DFT results

| compound | symmetry | method | remark | volume [Å³ per atom] | experimental value |
|---|---|---|---|---|---|
| orthorhombic ordered Ga0.8Al0.2N | Imm2, No. 44 | PBE | - | 11.5 | - |
| γ-HAlO2 | Cmc21, No. 36 | PBE+D3(BJ) | - | 8.0 | volume = 8.16 Å³/atom (diffraction) |
| monoclinic ordered PdTe0.5S1.5 | Pc, No. 7 | rev-vdW-DF2 | - | 20.2 | - |
| monoclinic Hf4Zr2C5N | Pm, No. 6 | PET-OMat-S (machine-learned potential) | - | 12.6 | - |
| orthorhombic YScAl2N4 | Cmmm, No. 65 | PET-OMat-S (machine-learned potential) | - | 11.2 | - |
| wurtzite GaP | P63mc | PBE | - | 20.9 | GaP (F-43m): volume = 20.24 Å³/atom (diffraction) |
| CrCo2 | I4/mmm | PET-OMat-S (machine-learned potential) | - | 10.7 | - |
| rhombohedral PdNiSi4 | R-3m, No. 166 | SevenNet-0 (machine-learned potential) | doubtful: it relaxed to a cell whose proportions differ from the given one's by over 8% | 14.7 | - |
| Ga3AsSb2 | Imm2 | LDA | - | 25.8 | - |
| In3PAsSb | Cm | PET-MAD-S 1.6 (machine-learned potential) | - | 29.4 | - |
| Fe4Ni3PdB8 | Cm | revPBE | - | 8.3 | - |
| SiGe5 | P21 | PBEsol | - | 19.9 | - |
| In2Al2P3As | Amm2 | MACE-MPA-0 (machine-learned potential) | - | 24.1 | - |
| ZrSi2 | Cmcm | PBEsol | - | 16.3 | volume = 16.79 Å³/atom (diffraction) |
| graphite (C) | P63/mmc, No. 194 | LDA | doubtful: the pseudopotential, basis or grid may have caused an error | 8.3 | volume = 8.82 Å³/atom (diffraction) |
| tetragonal ordered Sc0.5Al0.5N | P4/mmm, No. 123 | PBEsol | - | 9.9 | - |